We ran DFT-PBEsol on orthorhombic BiCdS2Cl in #62 (ε_biax = -3% in the (100) plane) and found that its lattice constant a is 9.749 Å, its lattice constant b is 3.836 Å, its lattice constant c is 12.14 Å, its density is 6.157 g/cm³, its mean distance to the nearest neighbour is 2.612 Å and its shortest distance from Cl to its first shell of neighbours is 2.638 Å. Experiment gives BiCdS2Cl (Pnma) a = 9.541, b = 3.97, c = 12.545 Å (293 K, diffraction, on the paper's own axes).

We ran DFT-PBEsol on tetragonal GaAlCu2S4 in #82 and found that its volume is 18 Å³/atom.

When La5AgPb3 in P63/mcm (+1.6% biaxial strain in the (10-10) plane) is calculated with MACE-MPA-0 (machine-learned potential), the energy relative to the unstrained cell is 2.513 meV/atom and the mean in-plane stress, positive in tension is 0.732 GPa.

We ran GFN1-xTB (tight binding) on cubic SiC7 in #215 (ε_biax = +1.6% in the (001) plane) and found that its calculated band gap is 4.2 eV.

We ran HSE03 on h-BN in P63/mmc and found that its calculated smallest direct gap is 4.571 eV. In the lab, BN (hexagonal (layered), P63/mmc) shows a smallest direct gap of 6.42 eV (film, 300 K, photocurrent excitation spectroscopy).

When trigonal W4S5Se3 in #156 is calculated with GFN1-xTB (tight binding), the volume is 18 Å³/atom.

When a sheet of Li3InGa2S6 is calculated with DFT-HSE06, the ionization potential is 7.7 eV.

We ran PET-OMAD-S (machine-learned potential) on orthorhombic Nb2CSi in #26 and found that its bulk modulus is 164 GPa.

When HfVSi8C10 in Cm is calculated with DFT-PBE, the mean distance from the V site to its 4 nearest neighbours is 1.991 Å.

We ran DFT-PBEsol on a two-dimensional structure of Na2H6SnS6 (remark: doubtful) and found that its hole mass (harmonic mean over directions) is 2.715 m_e.

When trigonal ZnCdMgO3 in #156 (+2% biaxial strain in (11-20), no Poisson relaxation) is calculated with PBE+D3(BJ), the calculated smallest direct gap is 0.935 eV.

When trigonal Pt7Ge2Si2 in #156 is calculated with DFT-r2SCAN, the density of states within about 0.4 eV of the Fermi level is 0.243 states/eV per atom.

We ran DFT-PBEsol on CoMnV2O7 in C2 (+3% uniaxial strain along [010]) and found that its volume is 12 Å³/atom.

We ran PBE+D3(BJ) on monoclinic AgP2SbSe6 in #5 and found that its volume is 25 Å³/atom.

We ran PBE+D3(BJ) on hexagonal LaTeCl in #186 (remark: without LO-TO splitting) and found that its highest zone-center phonon is 187 cm-1.

When hexagonal SnAgHf in #189 is calculated with DFT-PBEsol, the formation energy is -0.2 eV/atom.